Ca2HfO4 (Pbam) by HSE => calculated band gap 5.48 eV
ordered Ga0.8Al0.2N (P-4m2, No. 115) by HSE => calculated band gap 3.13 eV [experimental value: Ga0.8Al0.2N (alloy, wurtzite, P63mc): band gap = 3.88 eV (film, 295 K, optical transmission)]
Ba2Pt3O8 (C2/m) by r²SCAN => calculated band gap 1.15 eV
monoclinic TaInO4 by evGW0 => calculated band gap 5.96 eV
InZn7Mg6Te7Se7 (R3, No. 146) by HSEsol => calculated band gap 0.94 eV
cubic spinel Zn2GeO4 by evGW0 => calculated band gap 4.36 eV [experimental value: Zn2GeO4 (R-3): band gap = 4.9 eV (300 K)]
InRh2As (P2_1/c, No. 14) by HSE => calculated band gap 0.00 eV
SnAl2CdAs4 (I-4, No. 82) by DD-RSH-CAM with spin-orbit coupling => calculated band gap 1.21 eV
TiAg (P-3m1) by r²SCAN => calculated band gap 0.00 eV
TlSbO2 (C2/c, No. 15) by r2SCAN+rVV10 => calculated band gap 1.34 eV
K6TeS2 (Immm, No. 71) by HSE => calculated band gap 2.92 eV
TcW7Lu15PbO48 (P1, No. 1) by r2SCANh => calculated band gap 1.80 eV